Simulation summary

According to SCAN, TlNaCdSnS₄ [I4̄] has a volume per atom of 26 A^3/atom.
Measurements on MgSiO3 (R-3) find a volume of 8.75 Å³/atom (diffraction). At the PBEsol level, magnesium metasilicate ilmenite shows a volume per atom of 9 A^3/atom.
According to HSE12, CdZn₂SeTe₂ [I4̄m2] has a volume per atom of 29 A^3/atom.
According to r²SCAN, Ta2GaC [R-3m] has a volume per atom of 14 A^3/atom.
At the MACE-MPA-0+D3(BJ) (machine-learned potential) level, HfTi₂O₆ [P3̄1m] shows a volume per atom of 11 A^3/atom.
At the PBEsol level, HfZrRu₂Bi₂ [P4̄m2] shows a volume per atom of 22 A^3/atom.
At the HSE06 level, CuAgHgGeS4 [I-4] shows a volume per atom of 22 A^3/atom.
According to LDA, SrAl₂Te₄ [P4/nbm] ((110) plane strained biaxially by -2%) has a volume per atom of 30 A^3/atom.